Calculated properties

When Ag4TeS5 [I4/m] is calculated with r2SCAN meta-GGA, the formation energy per atom is -0.04 eV/atom.
We ran r2SCAN meta-GGA on CoAl31 [Pm-3m] and found that its formation energy per atom is -0.01 eV/atom.
We ran r2SCAN meta-GGA on YGaN2 [Pmc2_1] and found that its formation energy per atom is -1.09 eV/atom.
We ran r2SCAN meta-GGA on K3GaSe3 [P2_1/c] and found that its formation energy per atom is -1.27 eV/atom.
We ran r2SCAN+rVV10 on Ag16Be8Sn8CTe32 [P1] (no spin) and found that its formation energy per atom is -0.11 eV/atom.
We ran r2SCAN meta-GGA on Sc3AlC2 [P63/mmc] and found that its formation energy per atom is -0.48 eV/atom.
We ran r2SCAN meta-GGA on Sr9Sn3N2 [P-3m1] and found that its formation energy per atom is -0.79 eV/atom.
When body-centered cubic strontium is calculated with r2SCAN+rVV10, the formation energy per atom is 0.01 eV/atom.
When NiZnGa4 [I4/mcm] is calculated with DFT (PBEsol), the formation energy per atom is -0.20 eV/atom.
When Ga4GeSb2Te [I-42m] is calculated with HSE06+D3, the formation energy per atom is -0.19 eV/atom.
We ran r2SCAN meta-GGA on ScInSn [Cmcm] and found that its formation energy per atom is -0.48 eV/atom.
When NbSeS [P-3m1] (no spin) is calculated with r2SCAN+rVV10, the formation energy per atom is -1.10 eV/atom.
Measurements on Nd2Sn2O7 (Fd-3m) find a formation enthalpy of -3061 kJ/mol, or -2.884 eV/atom (drop solution calorimetry with the oxides' enthalpies). We ran r2SCAN meta-GGA on neodymium stannate [P2_1/c] and found that its formation energy per atom is -2.59 eV/atom.
We ran r2SCAN meta-GGA on SmCuS2 [P2_1/c] and found that its formation energy per atom is -1.62 eV/atom.
We ran r2SCAN meta-GGA on Mo [Im-3m] (no spin) and found that its formation energy per atom is 0.00 eV/atom.
When ScSb3Te6 [P2_1/m] is calculated with r2SCAN+rVV10, the formation energy per atom is -0.39 eV/atom.
We ran r2SCAN meta-GGA on NdScSb [I4/mmm] and found that its formation energy per atom is -1.02 eV/atom.
We ran r2SCAN+rVV10 on CdAlAsTe [R3m] and found that its formation energy per atom is -0.45 eV/atom.
When Ca2Ni3O8 [C2/m] is calculated with r2SCAN+U, the formation energy per atom is -1.59 eV/atom.
Experimentally, Sr3Al2O6 (Pa-3) has a formation enthalpy of -3544.7 kJ/mol (298 K). When tristrontium aluminate [P2_1/c] is calculated with r2SCAN+rVV10, the formation energy per atom is -3.16 eV/atom.
We ran r2SCAN meta-GGA on Tl2Cu2GeTe4 [Fmm2] and found that its formation energy per atom is -0.19 eV/atom.
When HfTiSi4O12 [C2] is calculated with HSE06 hybrid DFT, the formation energy per atom is -3.06 eV/atom.
We ran r2SCAN+rVV10 on CuAsSe [Pnma] and found that its formation energy per atom is -0.16 eV/atom.
We ran r2SCAN meta-GGA on ReCu48Sn15 [Fmm2] (no spin) and found that its formation energy per atom is 0.07 eV/atom.
When Ti8W2Ir [C2/m] is calculated with r2SCAN meta-GGA, the formation energy per atom is -0.22 eV/atom.
We ran r2SCAN meta-GGA on LuZr2N3 [C2/m] and found that its formation energy per atom is -1.99 eV/atom.
We ran r2SCAN+rVV10 on K2DyCl5 [Pnma] and found that its formation energy per atom is -2.58 eV/atom.
When BaZn2O3 [Immm] is calculated with HSEsol, the formation energy per atom is -1.97 eV/atom.
When BeSiAsP [Cc] is calculated with r2SCAN+rVV10, the formation energy per atom is -0.37 eV/atom.
We ran r2SCAN meta-GGA on Mg3CdSe4 [P-43m] and found that its formation energy per atom is -1.29 eV/atom.
We ran r2SCAN+rVV10 on NaLi2Bi [Fm-3m] and found that its formation energy per atom is -0.60 eV/atom.
We ran r2SCANh on Li2MnN2 [Ibam] and found that its formation energy per atom is -0.54 eV/atom.